Simulation summary

Q: What does PET-OMat-S (machine-learned potential) give for WC-type NbN (-1% biaxial strain in the (10-10) plane)?
A: The volume is 11.0 Å³ per atom.
Experiment gives unstrained NbN (P-6m2) a volume of 10.44 Å³/atom (diffraction).

Q: What does r²SCAN give for NiAgIn$_{4}$ in P4/mmm?
A: The min. optical phonon freq. at Γ (imag. as negative) is 72.17 cm-1.